Computed values

compound, symmetry, system, method, calculated band gap [eV], experiment
HfSSe, P3m1, -2.4% biaxial strain in the (0001) plane, HSE06 hybrid DFT, 0.80, -
Cd2Mg3S4Te, R3m, -, r2SCAN meta-GGA, 0.79, -
HfTi3O8, Cmmm, -, r2SCAN0, 4.60, -
CdGeBr6, R3, -, PBE0@PBE, 3.02, -
Cd2TiSnO6, R3, +0.8% biaxial strain in the (0001) plane, DFT (PBEsol), 2.10, -
layered LiNbO2, -, "+1% biaxial strain in the (11-20) plane, other dimensions held", GLLB-SC, 2.29, -
rock-salt ScBi, Fm-3m, -, LDA+SOC, 0.00, -
CaH2, P4/nmm, at 16 GPa, GW (G0W0@PBEsol), 4.38, -
rosiaite (PbSb2O6), -, at 1.5 GPa, HSE06@PBE, 3.08, "PbSb2O6 (P-31m) at ambient pressure: band gap 3.54 eV (powder, UV-vis diffuse reflectance)"
ordered Ge0.5Si0.5O2, I4_1/a, on the lattice of ZrSiO4, PBE0@PBE, 2.91, -
ordered Ge0.5Si2.5N4, Pm, +0.8% biaxial strain in the (001) plane, vdW-DF2, 4.06, -
Zn4SeS3, P-43m, -, WC, 1.69, -
Ti3Ir3GeSi2, P-6, -1% biaxial strain in the (0001) plane, DFT (PBE), 0.00, -
LaAlO3, I4/mcm, -, HSE06@PBE, 5.27, LaAlO3 (perovskite): band gap 5.6 eV (d-state bandgap)
HfO2, P4_2/nmc, -, GW (G0W0@LDA), 6.51, HfO2 (amorphous): band gap 5.7 eV (electron energy loss spectroscopy)
Pb2TiSnO6, P4mm, -1% uniaxial strain along [110], r2SCAN+rVV10, 1.64, -